CdSe (P42/mnm), +3% biaxial strain in the (100) plane
functional: DFT-r2SCAN
remark: doubtful: two programs disagree under PBEsol
strain energy per atom: 6.189 meV per atom

GdSBr (P4/nmm)
functional: DFT-PBEsol
net magnetic moment μ: 2.33 Bohr magnetons per atom

Zr₅W₃ (P4/mmm, tetragonal)
functional: DFT-PBEsol
DOS near E_F (about ±0.2 eV): 1.474 states/eV per atom

C15 NbCo2 (Fd-3m)
functional: r2SCAN-L
DOS near E_F (about ±0.2 eV): 1.603 states/eV per atom

ZrTiO₄ (P2/c, monoclinic)
functional: DFT-HSE06
calculated E_g^dir: 5.026 eV
measured: ZrTiO4 (alloy, Pbcn): band gap = 3.65 eV (diffuse reflectance at room temperature)

ZrICl (P-1, triclinic)
functional: DFT (LDA)
calculated band-gap energy: 0.40 eV

HfTiAg₁₀ (I4/mmm, tetragonal)
functional: DFT-PBEsol
DOS near E_F (about ±0.4 eV): 0.557 states/eV per atom

BiSb₃S₃Te₃ (Imm2, orthorhombic), at 2 GPa
functional: DFT-r2SCAN
calculated band-gap energy: 0.00 eV

stillwellite-type PbBPO₅, -1.2% biaxial strain in the (10-10) plane
functional: DFT (LDA)
calculated E_g^dir: 4.582 eV

Ti2Mn2Ir2GaAl (P-4m2)
functional: DFT-PBEsol
DOS near E_F (about ±0.2 eV): 0.821 states/eV per atom
spin polarisation of the electronic states near the Fermi level: -89.32 %
maximum local spin moment: 1.063 Bohr magnetons
magnetocrystalline anisotropy per atom (positive favours an easy axis over an easy plane): -0.004 meV per atom
MCA energy density (+ easy axis, − easy plane): -0.045 MJ/m³
orbital contribution to the magnetic moment of the most magnetic element: 0.088 Bohr magnetons

AlGaTeSSe (Pc), +1.12% shear strain between [100] and [010]
functional: DFT-PBEsol
orientationally averaged effective hole mass (harmonic average): 0.498 m0
strain energy per atom: 0.244 meV per atom
σ_shear: 0.259 GPa

wurtzite MgSe (P63mc), -2.25% uniaxial strain along [1-100], other dimensions held
functional: rev-vdW-DF2
calculated band-gap energy: 2.72 eV
measured: unstrained MgSe (zinc blende, F-43m): band gap = 4.05 eV (300 K)

CaPd₂GeSi (P4/nmm, tetragonal)
functional: MACE-MPA-0 (machine-learned potential)
C44: 30.26 GPa
ν_VRH: 0.378
longitudinal sound velocity v_l (polycrystalline): 4.430 km/s
transverse acoustic velocity v_T in polycrystalline form: 1.963 km/s
Debye temperature (elastic): 249.2 K

Nb₆MgPd₃ (Amm2, orthorhombic)
functional: PET-OMat-S (machine-learned potential)
volume per atom: 17.4 Å3/atom

LaScO3 (P2/c), on the lattice of LaLuO3
functional: DFT-r2SCAN
conduction-band effective mass: 1.46 m0

W₂MoSe₄Te₂ (P3m1, trigonal), -0.75% biaxial strain in the (0001) plane
functional: HSE06+D3
conduction-band effective mass: 0.44 m0

InGaN₂ (P-3m1, trigonal)
functional: DFT-r2SCAN
ΔE_f: -0.09 eV/atom

KFeSe₂ (C2/c, monoclinic), +0.75% biaxial strain in the (001) plane
functional: DFT-r2SCAN
conduction-band effective mass: 3.20 m0

MnFe₂Pb₃ (Cmmm, orthorhombic)
functional: r2SCAN+rVV10
DOS near E_F (about ±0.2 eV): 0.494 states/eV per atom
spin polarisation of the electronic states near the Fermi level: -12.12 %
maximum local spin moment: 3.724 Bohr magnetons

CsK₂InBr₄ (I4/mmm, tetragonal), at 1 GPa
functional: DFT (LDA)
calculated band-gap energy: 2.42 eV

Ni₄Cu₃ (I4/mmm, tetragonal), on the lattice of Zn4Cu3
functional: DFT-r2SCAN
DOS near E_F (about ±0.2 eV): 0.858 states/eV per atom
spin polarisation of the electronic states near the Fermi level: -61.05 %
maximum local spin moment: 0.722 Bohr magnetons

EuIr₂Sb₂ (I4/mmm, tetragonal)
functional: DFT-PBEsol
ρ: 11.85 g/cm3
mean distance to the closest neighbouring atom: 2.749 Å
cell length a: 4.172 Å
c: 12.55 Å
mean Ir-site bond distance (CN = 4): 2.599 Å

TaWIr₆ (P-6m2, hexagonal), +2% biaxial strain in the (0001) plane
functional: SevenNet-0 (machine-learned potential)
strain energy per atom: 14.44 meV per atom
mean in-plane normal stress in the tension-positive convention: 7.445 GPa

rutile VO₂, +3.6% shear strain between [110] and [001]
functional: DFT (LDA)
net magnetic moment μ: 0.32 Bohr magnetons per atom

C₁₂H₄I₄O₂S₄ (P-1, triclinic), -0.5% biaxial strain in the (100) plane
functional: rVV10
strain energy per atom: 0.140 meV per atom
mean in-plane normal stress in the tension-positive convention: -0.197 GPa

rock-salt HgO (Fm-3m)
functional: WC
remark: doubtful: it includes the strain energy of another functional's geometry
energy relative to the Pnma phase: 140.1 meV per atom

nickeline (NiAs), +0.75% biaxial strain in the (0001) plane
functional: r2SCAN+SOC
DOS near E_F (about ±0.2 eV): 0.517 states/eV per atom
average band velocity magnitude at E_F: 5.817 10⁵ m/s

hexachlorobenzene (C₆Cl₆), +1% biaxial strain in the (100) plane, other dimensions held
functional: HSE06+D3
calculated band-gap energy: 4.66 eV

Sc2MnCuSi4 (Amm2)
functional: PBEsol+DMFT
largest screened d-shell local moment in the paramagnetic phase: 1.350 Bohr magnetons
max. d-shell μ_inst: 2.199 Bohr magnetons

Gd₄PdO₇ (C2/m, monoclinic)
functional: SevenNet-0 (machine-learned potential)
K_0: 121 GPa

Pt₅Cu₇ (Cm, monoclinic), on the lattice of Pt5Pd7
functional: DFT-PBEsol
DOS near E_F (about ±0.4 eV): 0.749 states/eV per atom

TiSe₂ (P6₃/mmc, hexagonal)
functional: HSE06+D3(BJ)
remark: doubtful
calculated band-gap energy: 0.28 eV
measured: TiSe2 (P-3m1): band gap = 0.07 eV